DFT results

orthorhombic Zr₃Mn₂Si₃ (Cmcm); r2SCAN meta-GGA; computed band gap Eg 0.0 eV
tetragonal RbTbS₂ (I4/mcm); HSE06 hybrid DFT (remark: 4f levels left out); computed band gap Eg 3.4 eV
monoclinic Hg₂TeI₂ (Cc); HSE06 hybrid DFT; computed band gap Eg 2.0 eV
trigonal Zr₂TiSe₂S₄ (P-3m1); HSE06 hybrid DFT; computed band gap Eg 0.4 eV
Ni3Zn2Al (P-3m1); DFT (PBE); computed band gap Eg 0.0 eV
CaBiO2I (I4mm); HSE06 hybrid DFT; computed band gap Eg 3.0 eV
rhombohedral LiLuTeSe (R3m); HSE06 hybrid DFT; computed band gap Eg 1.8 eV
hexagonal Ag₃F₂ (P6₃/mcm); HSE06 hybrid DFT; computed band gap Eg 0.0 eV
tetragonal Rb₂HgGeTe₄ (I-42m); HSE06 hybrid DFT; computed band gap Eg 1.1 eV
LaPO4 (P6222); DFT (PBE); computed band gap Eg 4.7 eV; vs experimental value: LaPO4 (P21/c): band gap 8.7 eV
rhombohedral Ba₂LaBiO₆ (R-3); DD-r²SCANH with spin-orbit coupling; computed band gap Eg 4.4 eV; vs experimental value: Ba2LaBiO6 (phase not stated): optical gap 1.77 eV (powder, square-root (indirect-type) extrapolation, diffuse reflectance)
Tl2Ba2Se3 (R-3m); HSE06 hybrid DFT; computed band gap Eg 2.3 eV
monoclinic LiAuI₄ (P2₁/c), start: r²SCAN; GW (G0W0 from r²SCAN); computed band gap Eg 1.4 eV
cubic CeRh (Pm-3m); DFT (PBE); computed band gap Eg 0.0 eV; vs experimental value: CeRh (Cmcm): band gap 0 eV (a metal, no gap)
tetragonal SrPdF₄ (P4₂/mmc); HSE06 hybrid DFT; computed band gap Eg 2.5 eV
tetragonal Fe₄IrPtSi₂ (P-4m2); r2SCAN meta-GGA; computed band gap Eg 0.0 eV
K2O (Fd-3m); HSE06 hybrid DFT; computed band gap Eg 1.1 eV
monoclinic Sr₃CaSiI₄ (C2/m); HSE06 hybrid DFT; computed band gap Eg 0.8 eV
wurtzite-stannite copper zinc silicon selenide; HSE06 hybrid DFT; computed band gap Eg 1.7 eV; vs experimental value: band gap 2.2 eV (wurtz-stannite, 300 K, indirect)
monoclinic KMgAlP₂ (C2/m); LAK; computed band gap Eg 1.7 eV
hexagonal MnPtIn (P6₃/mmc); r2SCAN meta-GGA; computed band gap Eg 0.0 eV
rhombohedral AcAlF₆ (R-3); HSE06 hybrid DFT; computed band gap Eg 10.2 eV
hexagonal Ti₅CSb₃ (P6₃/mcm); r2SCAN meta-GGA; computed band gap Eg 0.0 eV
hexagonal Al₅C₃N (P6₃mc); HSE06 hybrid DFT; computed band gap Eg 1.6 eV; vs experimental value: Al5C3N (alloy, P63/mmc): band gap 2.2 eV
monoclinic antimony telluroiodide (SbTeI) (C2/m); r2SCAN meta-GGA; computed band gap Eg 1.0 eV; vs experimental value: SbTeI (phase not stated): optical gap 1.28 eV (in the basal plane, E perpendicular to c)
InOsO4 (P-421m); r2SCAN meta-GGA; computed band gap Eg 0.3 eV
KLiSi2O5 (P21); HSE06 hybrid DFT; computed band gap Eg 6.6 eV
orthorhombic chromium sesquisulfide (Cr₂S₃) (Pnma); r²SCAN+rVV10; computed band gap Eg 0.7 eV; vs experimental value: Cr2S3 (phase not stated): band gap 0.9 eV
orthorhombic NaPrTc₂O₆ (Pmn2₁); HSE06 hybrid DFT (remark: 4f levels left out); computed band gap Eg 2.6 eV
rhombohedral ThNH (R-3m); r²SCANh; computed band gap Eg 2.7 eV
trigonal ScInF₆ (P-31c); DFT (PBE); computed band gap Eg 5.7 eV
cubic Co₄Be₃B (Im-3m); r2SCAN meta-GGA; computed band gap Eg 0.0 eV